First-principles data

crystal & symmetry & experiment & method & result \\
\hline
K2PbS3 & Cmc21 & - & r²SCAN+rVV10 & formation energy -0.86 eV per atom \\
KLiSc$_2$Se$_4$ & R-3m, No. 166 & - & HSE06 & calculated band gap 2.13 eV \\
defect chalcopyrite cadmium thioaluminate & I-4, No. 82 & volume = 22.82 Å³/atom (diffraction) & r²SCANh & volume 22.8 Å³ per atom \\
Eu$_2$AlTaO$_6$ & R-3, No. 148 & - & r²SCAN+U, with Eu²⁺ and U = 5 eV & position of the lowest empty 4f level by r2SCAN+U 12.7 eV; position of the highest filled 4f level by r2SCAN+U 2.1 eV \\
2H-niobium disulphide & - & density = 4.41 g/cm³ (hexagonal) & optB86b-vdW & density 4.59 g/cm³; states at Fermi level 0.92 per eV per atom \\
CaGdAgS$_3$ & C2/m, No. 12 & - & r²SCAN+rVV10 & formation energy -1.83 eV per atom \\
LiTiNiAl & F-43m, No. 216 & - & r2SCAN & calculated least direct gap 1.25 eV \\
Co2RhSe4 & Imma & - & r²SCAN+rVV10 & density 6.90 g/cm³; energy above competing phases 5 meV/atom; cohesive energy 4.20 eV/atom \\
Ni$_2$Sb$_3$Te & P2$_1$, No. 4 & - & r2SCAN & formation energy -0.17 eV per atom \\
Mg$_4$Pd & P4/nbm, No. 125 & - & PBE & calculated band gap 0.00 eV \\
Ni$_2$FeSe$_2$ & C2, No. 5 & - & r2SCAN & net magnetic moment 0.00 μB per atom \\
BiCl$_3$ (bismuth trichloride) & Pnma, No. 62 & - & PBEsol, on the structure from r²SCAN+D4 & electronic permittivity in PBEsol 4.96 \\